* 1T-TiSeS [P3m1]: rev-vdW-DF2 bulk elastic modulus 38 GPa
* Fe$_{4}$EuCaSi$_{4}$ [Cmmm], -3% biaxial strain in the (010) plane: hybrid DFT (HSE06) average DOS within approximately ±0.2 eV of the Fermi level 0.325 states/eV per atom, spin polarisation in the vicinity of the Fermi level 21.30 %, highest spin magnetic moment among all atomic sites 6.843 μB
* Ni$_{2}$CoMg$_{5}$O$_{8}$ [P4/mmm]: MACE-MPA-0 (machine-learned potential) (remark: not the ground state) bulk elastic modulus 142 GPa
* Au$_{5}$W [P$\bar{6}$2m]: vdW-DF mean atomic volume 19 Å³ per atom
* Ca2AgCuS2F2 [P-4m2], on the lattice of Sr2AgCuS2F2: optB88-vdW hole effective mass (harmonic mean over directions) 0.976 m0
* δ-Pd2Al3 [P-3m1], +1.12% shear strain between [0001] and [11-20]: BLYP average DOS within approximately ±0.2 eV of the Fermi level 0.231 states/eV per atom
* Ni$_{3}$CoTaZr [Cm], Cm order with 42% unlike pairs: vdW-DF3-opt2 (remark: doubtful: it includes the strain energy of another functional's geometry) energy relative to the R3m ordering -1.834 meV per atom
* CdMg5S5Se [P3m1]: DFT-PBEsol hole effective mass (harmonic mean over directions) 0.690 m0, Hill shear modulus 16.88 GPa, VRH-averaged elastic modulus E 46.06 GPa, second-order elastic constant C$_{11}$ 81.96 GPa, second-order elastic constant C$_{12}$ 48.73 GPa
* Sn$_{2}$AgAuCu [P3m1]: DFT-PBEsol enthalpy of formation 0.1 eV per atom
* Rb2TeO2F4 [I4/m]: SCAN mean atomic volume 19 Å³ per atom
* Nb2PtAl3 [R-3m]: hybrid DFT (HSE06) average DOS within approximately ±0.2 eV of the Fermi level 0.377 states/eV per atom
* NiPt2Cu3 [Pmmm]: DFT-PBEsol magnetic moment 0.2 μB per atom
* NbTaK$_{2}$O$_{6}$ [Cm], +1% uniaxial strain along [001]: DFT-PBEsol average electron effective mass 0.57 m0
* Sc6As4TeS [C2/m], +1% uniaxial strain along [001]: HSEsol calculated bandgap 0.0 eV
* Ti4CoNi3 [Cm], Cm order with 50% unlike pairs: DFT (LDA) average DOS within approximately ±0.4 eV of the Fermi level 0.907 states/eV per atom
* K2CuCoH6 [P-3m1]: DFT (r2SCAN) enthalpy of formation -0.2 eV per atom
* PbFeBe$_{4}$ [F$\bar{4}$3m]: PET-OMat-S (machine-learned potential) minimum optical phonon frequency ω$_{min}$ at the Γ point (imaginary modes negative) 160.3 cm^-1
* Bi$_{3}$SbSeTe$_{5}$ [R3m], at 2 GPa: HSE06+D3 volume strain ε$_{V}$ -5.545 %
* Al$_{2}$Ag$_{3}$Sr [P6/mmm], -1.5% uniaxial strain along [0001]: DFT (r2SCAN) average DOS within approximately ±0.2 eV of the Fermi level 0.468 states/eV per atom, longitudinal stress in uniaxial tension (+) or compression (−) -1.617 GPa
* MoCrSi$_{3}$C$_{5}$ [R3m]: SCAN+rVV10 (remark: doubtful: it includes the strain energy of another functional's geometry) enthalpy of formation 0.1 eV per atom
* Zr$_{4}$ZnC$_{2}$Bi [P$\bar{6}$m2], -2% biaxial strain in the (10-10) plane: DFT-PBEsol mean atomic volume 17 Å³ per atom
* Ba2H3Br [P-3m1]: DFT (r2SCAN) mean atomic volume 22 Å³ per atom; vs lab value: volume = 21.56 Å³/atom (diffraction)
* In$_{8}$Pt$_{6}$Si [R$\bar{3}$]: DFT (r2SCAN) mean atomic volume 20 Å³ per atom
* trigonal barium disilicide, -0.8% uniaxial strain along [11-20]: vdW-DF-C09 average DOS within approximately ±0.2 eV of the Fermi level 0.325 states/eV per atom, average electron speed at the Fermi level 5.853 10⁵ m/s, strain-induced change in total energy 0.386 meV per atom, longitudinal stress in uniaxial tension (+) or compression (−) -0.692 GPa
* AgAu5Sn4Sb4 [P-1], at 1 GPa: DFT (r2SCAN) mean atomic volume 24 Å³ per atom
* MoY$_{2}$Pb$_{3}$O$_{9}$ [P$\bar{3}$m1]: DFT (r2SCAN) enthalpy of formation -2.3 eV per atom
* In$_{5}$NSb$_{4}$ [Cmmm]: DFT (r2SCAN) D$_{calc}$ 6.802 g/cm³, mean NN distance 2.858 Å, unit-cell edge length a 6.070 Å, b-axis length 26.77 Å, cell length c 3.230 Å, average nearest-neighbor distance at the 4-coordinate N site 2.235 Å
* Pd$_{3}$Co$_{3}$Fe [Imm2]: DFT-PBEsol magnetic moment 1.3 μB per atom
* GaMnCu$_{2}$ [Fm$\bar{3}$m], spins up-up-down-down: DFT (LDA) magnetic moment 0.0 μB per atom
* Al$_{6}$Fe$_{6}$Cu$_{3}$Mn [C2]: DFT-PBEsol mean atomic volume 12 Å³ per atom
* HfZrSbAs [P-3m1]: mBEEF mean atomic volume 21 Å³ per atom
* potassium tantalate (KTaO$_{3}$) [Pm$\bar{3}$m]: PET-OMat-S (machine-learned potential) bulk elastic modulus 185 GPa; vs lab value: bulk modulus = 230 GPa